Calculated properties

ZnMg₂Cl₆ [C2/m], atomically thin sheet, 2L by PBE+D3(BJ) => mean nearest-neighbor separation 2.482 Å, separation of the outermost nuclei along the surface normal 8.663 Å, average interlayer spacing 5.894 Å
Na3LiF4 [Pm-3m] by r2SCAN+D4 => atomic volume 11.2 Å3/atom
InSbSeTe₂ [R3m], atomically thin sheet, 2L by vdW-DF-C09 (remark: doubtful) => E_vac − E_VBM 4.40 eV
GaAl3B2As4P2 [Cm] by r2SCAN+rVV10 => calculated energy gap 0.54 eV
MoO3-II [P21/m], sheet, 2 layers by DFT-LDA => conduction band minimum below the vacuum level 7.09 eV [expt.: MoO3 (Pnma): electron affinity = 6.4 eV]
TaNb [Cmmm], (100)-oriented surface, 4.9-Å-thick slab by DFT (PBEsol) => D(E) averaged from about 0.2 eV below to about 0.2 eV above EF 0.861 states/eV per atom
B₂Te₅ [I4/m], (100)-oriented surface, 12.0-Å-thick slab by DFT (PBEsol) => E_vac − E_VBM 5.10 eV
YSc2N3 [Immm], (010) surface, 9.4 Å film by revPBE => conduction band minimum below the vacuum level 2.71 eV
Co₂Ir [P3̄m1], at a (0001) biaxial strain of -0.8% by WC => D(E) averaged from about 0.4 eV below to about 0.4 eV above EF 1.077 states/eV per atom, degree of spin polarisation around EF -19.15 %, maximum site-projected spin moment 1.693 Bohr magnetons
matlockite (PbFCl) [P4/nmm], (100) surface, 4.1 Å film by hybrid DFT (HSE06) => E_vac − E_VBM 7.74 eV
Bi₂Ir [P2₁/c], (010)-oriented surface, 3.4-Å-thick slab by DFT (PBEsol) => calculated energy gap 0.00 eV [expt.: bulk Bi2Ir (monoclinic, P21/c): band gap = 0 eV (a metal, no gap)]
NiRuGeSi [P2₁] by PET-OMat-S (machine-learned potential) => lowest q = 0 optical phonon frequency ν_opt (minus sign if imaginary) 109.8 cm⁻¹
InRbS₂ [I4̄2d], (110)-oriented surface, 5.2-Å-thick slab by vdW-DF-C09 => E_vac − E_VBM 4.70 eV
wurtzite cadmium telluride, neutral Te on the Cd site, cell size N_atoms = 36 by HSE06@PBE => calculated width of the largest electronic gap close to EF 1.119 eV, calculated highest occupied to lowest unoccupied eigenvalue gap 1.119 eV [expt.: CdTe (P63mc): band gap = 1.47 eV (film, UV-Vis absorption)]
Ba3P [P-31m] by DFT (r2SCAN) => unit-cell parameter a 8.202 Å, unit-cell edge length c 8.103 Å
silica [Fddd], neutral vacant Si site, supercell size: 36 atoms, chemical potential limit: Si-rich by DFT (r2SCAN) (remark: doubtful: it includes the strain energy of another functional's geometry) => ΔEf 17.20 eV